Simulation summary

| Compound | Symmetry | Case | experiment | Theory | Remark | Result |
|---|---|---|---|---|---|---|
| B20 CoSi | P213, #198 | - | - | PBE | - | volume 10.9 Å³/atom |
| WSTe | P63mc | - | - | PBE+D3(BJ) | - | calculated band gap 0.51 eV |
| orthorhombic AsSI | Pnma, #62 | +2% biaxial strain in the (001) plane, other dimensions held | - | r²SCAN+D3(BJ) | - | mean distance to the nearest neighbour 2.483 Å; shortest distance from As to its first shell of neighbours 2.257 Å; longest distance from As to its first shell of neighbours 2.575 Å |
| tetragonal Co11CaO16 | P-4m2, #115 | - | - | r2SCAN | - | magnetic moment 0.11 μB/atom |
| 1T-NbTe2 | P-3m1 | -3% biaxial strain in the (0001) plane | - | PBE+D3(BJ) | - | strain normal to the (0001) plane 3.063 % |
| Y2Si3N4O3 | P-421m | - | - | SevenNet-0 (machine-learned potential) | - | formation energy -2.13 eV/atom |
| trigonal Zn5MgS6 | P3m1, #156 | - | - | PBE | doubtful: it includes the strain energy of another functional's geometry | formation energy -0.90 eV/atom |
| orthorhombic ZnFe3Na4As4 | Pmm2, #25 | +1% uniaxial strain along [100], other dimensions held | - | PBE | - | density of states within about 0.4 eV of the Fermi level 0.631 states/eV per atom; spin polarisation near the Fermi level -31.46 %; largest spin moment on one atom 2.583 μB; energy relative to the unstrained cell 0.376 meV/atom; uniaxial stress, positive in tension 0.653 GPa |
| orthorhombic Al2InN3 | Cmc21, #36 | -1% biaxial strain in the (001) plane | - | PET-OMat-S (machine-learned potential) | - | energy relative to the unstrained cell 2.966 meV/atom; mean in-plane stress, positive in tension -3.948 GPa |
| monoclinic ordered Mg0.5Zn0.5Se | Cm, #8 | -0.8% biaxial strain in the (100) plane | - | PBEsol | - | electron effective mass 0.15 m_e |
| cubic perovskite TiBaO3 | - | - | band gap 3.41 eV (thermal gap from high-temperature equilibrium conductivity (above 600 C), conductivity minimum vs PO2) | PBE | - | calculated smallest direct gap 1.898 eV |
| SiO2 | P6422 | +2.4% uniaxial strain along [1-100] | unstrained SiO2 (P42/mnm): optical gap 8.75 eV (single crystal, 290 K, optical absorption threshold) | HSE06@PBE | - | calculated smallest direct gap 7.578 eV |
| wurtzite AlAs | P63mc, #186 | +2% biaxial strain in the (0001) plane | unstrained AlAs (phase not stated): band gap 2.24 eV (4 K) | HSE06@PBE | - | calculated band gap 1.98 eV |
| HfZn2Ge | P4/mmm | - | - | r2SCAN | - | density of states within about 0.2 eV of the Fermi level 0.339 states/eV per atom; mean Fermi velocity 7.722 10⁵ m/s; shear modulus (Hill average) 59.85 GPa; Young's modulus (Hill average) 153.0 GPa; elastic constant C11 205.4 GPa; elastic constant C12 84.72 GPa |
| rhombohedral Mg3FeS8 | R-3, #148 | -4.5% biaxial strain in the (11-20) plane, other dimensions held | - | PBEsol | doubtful: the gap is so narrow that the bands may be inverted | hole mass (harmonic mean over directions) 1.244 m_e |
| monoclinic ZrHf2CN2 | C2/m, #12 | C2/m order | - | r2SCAN | - | density of states within about 0.4 eV of the Fermi level 0.248 states/eV per atom |